{"compound": "TiCr3N4", "space_group": "Pm-3m", "method": "PET-OMat-S (machine-learned potential)", "volume [Å³/atom]": 9.0}
{"compound": "TiSiO4", "space_group": "P2", "system": "+1.5% uniaxial strain along [010]", "method": "PBE0", "calculated band gap [eV]": 6.46}
{"compound": "ZrSSe", "system": "sheet, -0.8% biaxial strain in its plane", "method": "vdW-DF-C09", "remark": "doubtful", "electron affinity [eV]": 5.17}
{"compound": "MoW₃S₈", "space_group": "#187", "system": "constrained to the W₃MoSe₈ lattice", "method": "PBE0@PBE", "calculated band gap [eV]": 1.47, "experiment": "Mo0.25W0.75S2 (alloy, P63/mmc): optical gap = 1.9 eV (1 layer, reflectance contrast at room temperature)"}
{"compound": "Te-I", "system": "-0.5% (0001) biaxial strain", "method": "PET-MAD-S 1.6 (machine-learned potential)", "remark": "without LO-TO splitting", "highest zone-center phonon frequency [cm-1]": 137, "experiment": "unstrained Te (crystalline tellurium (helical chains), P3121): highest zone-centre phonon = 144 cm⁻¹ (Raman spectroscopy)"}
{"compound": "Ge4P2BrCl", "system": "sheet, +3% uniaxial strain in its plane, at right angles to a shortest lattice vector", "method": "DFT-LDA", "remark": "doubtful", "ionization energy [eV]": 5.65}
{"compound": "Pb₃CuEu₅", "space_group": "#193", "method": "PBE+U", "net magnetic moment [μB/atom]": 4.00}
{"compound": "HgCdSSe", "space_group": "#156", "system": "+2% (0001) biaxial strain", "method": "Stillinger-Weber (force field)", "volume [Å³/atom]": 27.1}
{"compound": "zinc-blende AlN", "system": "+0.8% (001) biaxial strain", "method": "MEAM (force field)", "volume [Å³/atom]": 10.4, "experiment": "unstrained AlN (P63mc): volume = 10.43 Å³/atom (diffraction)"}
{"compound": "Ni₂PrAsP", "space_group": "#129", "method": "GGA-PBE", "lattice constant a [Å]": 4.150, "lattice constant c [Å]": 9.353}
{"compound": "BAl₇N₈", "space_group": "#156", "method": "GGA-PBE", "volume [Å³/atom]": 10.1}
{"compound": "CoNiSi₂", "space_group": "#123", "method": "GGA-PBE", "density of states within about 0.2 eV of the Fermi level [states/eV per atom]": 0.562, "mean Fermi velocity [10⁵ m/s]": 3.926}